Simulation summary

[PBE] Cd2SeTe [P-4m2]: bulk modulus = 40 GPa
[PBE+D3(BJ)] α-quartz SiO2 [P3121], -3% biaxial strain in the (0001) plane, other dimensions held: theoretical smallest direct gap = 6.274 eV [experiment: unstrained SiO2 (P42/mnm): optical gap 8.75 eV (single crystal, 290 K, optical absorption threshold)]
[PBE+U] Eu-Sc-Bi compound Eu3ScBi5 [Cmcm]: largest spin moment on one atom = 6.750 μB
[PBEsol+D3(BJ)] B32 CdLi: density of states within about 0.2 eV of the Fermi level = 0.309 states/eV per atom, mean Fermi velocity = 10.77 10⁵ m/s
[PET-MAD-S 1.6 (machine-learned potential)] monoclinic CoGe [C2/m], +2.4% biaxial strain in the (001) plane: volume = 13.4 Å³ per atom
[PET-OMat-S (machine-learned potential)] SnGe [Cm], -0.5% biaxial strain in the (001) plane: volume = 23.9 Å³ per atom
[r2SCAN] TaNbC2 [Pmm2]: volume = 11.6 Å³ per atom
[MACE-MPA-0 (machine-learned potential)] aluminium phosphate (AlPO4) [I-4], uniaxially strained by +1.2% along [110]: lowest optical phonon at the zone centre (negative if imaginary) = 100.7 cm⁻¹
[GFN1-xTB (tight binding)] V4CN3 [Pm-3m]: longitudinal speed of sound in a polycrystal = 6.872 km/s, transverse speed of sound in a polycrystal = 3.706 km/s, elastic Debye temperature = 605.2 K
[MACE-MPA-0 (machine-learned potential)] HfTiO6, sheet: formation energy = -2.33 eV per atom
[PBEsol] TaNbS5 (tantalum niobium sulfide) [Pmm2]: volume = 26.8 Å³ per atom
[PBE] Sc3InGaN5 (scandium indium gallium nitride) [I4mm], uniaxially strained by -1% along [001]: volume = 11.6 Å³ per atom
[SevenNet-0 (machine-learned potential)] NbSi5C6 [P3m1] (remark: without LO-TO splitting): highest zone-center phonon frequency = 843 cm⁻¹
[SCAN] ScP2S4I [P4/mmm], 1.5 GPa: theoretical band gap = 0.00 eV
[SCAN] B1 niobium monocarbide, under biaxial strain of +1.6% in the (001) plane: lowest optical phonon at the zone centre (negative if imaginary) = 455.9 cm⁻¹
[r2SCAN] Ba3MgNb2O9 [P-3m1], -3.6% uniaxial strain along [0001]: hole mass (harmonic mean over directions) = 1.342 m_e, energy relative to the unstrained cell = 15.30 meV/atom, uniaxial stress, positive in tension = -9.752 GPa